When the Nb2MoCN2(11-20) surface (space group P-6m2) (film thickness 7.4 Å) is calculated with rev-vdW-DF2, the vacuum work function is 4.38 eV.

We ran r2SCAN+D3(BJ) on neutral Va_Ti (site 1 of 2) in HfTi2VO8 (space group Pm) (supercell of 24 atoms) and found that its total magnetic moment per cell is 2 Bohr magnetons and its highest spin moment of any atom is 0.644 Bohr magnetons.

We ran DFT-PBE on the WGeSi(010) surface (space group Cmcm) (film thickness 12.1 Å) and found that its surface energy σ is 1.81 J m⁻².

We ran rev-vdW-DF2 on TiSnTaS6 (space group R3) and found that its near-Fermi-level density of states (DOS, window half-width ≈ 0.2 eV) is 0.207 states/eV per atom.

When the GaAlNP(11-20) surface (space group R3m) (film thickness 8.6 Å) is calculated with DFT (LDA), the theoretical E_gap is 0.26 eV.

We ran DFT-PBE on a film with its surfaces parallel to the (11-20) planes of CdZn (slab thickness of about 9 Å) (remark: doubtful) and found that its near-Fermi-level density of states (DOS, window half-width ≈ 0.2 eV) is 0.410 states/eV per atom.

When NbWS4 (space group Cm) is calculated with PET-MAD-S 1.6 (machine-learned potential) (remark: doubtful: it includes the strain energy of another functional's geometry), the ΔHf is -1.08 eV per atom.

When neutral Va_Ti (site 2 of 2) in a sheet of Ti2N2ClBr (supercell of 24 atoms) is calculated with DFT-PBEsol (remark: doubtful: the moment doesn't fit the electron count, so bands are partly filled on this k-mesh), the total magnetic moment per cell is 3.499 Bohr magnetons and the highest spin moment of any atom is 0.616 Bohr magnetons.

When tetragonal SrHfO3 (space group I4/mcm) is calculated with DFT-PBE, the average volume per atom is 13.9 Å3/atom.

When AuAlGa (space group F-43m) is calculated with DFT-PBEsol, the C44 is 40.24 GPa, the Voigt-Reuss-Hill Poisson ratio ν_VRH is 0.375, the isotropic aggregate VP is 4.023 km/s, the polycrystalline shear wave velocity is 1.800 km/s and the ΘD (elastic) is 230.0 K.

We ran DFT-PBE on a neutral Ba interstitial in Ba2ZrSnO6 (space group P4/mmm) (30-atom cell, from the pure elements) (remark: doubtful) and found that its defect formation enthalpy ΔHf is 8.79 eV.

We ran PET-OMat-S+D3(BJ) (machine-learned potential) on stishovite (SiO2) and found that its average volume per atom is 7.9 Å3/atom. When it is measured, the volume is 7.75 Å³/atom (diffraction).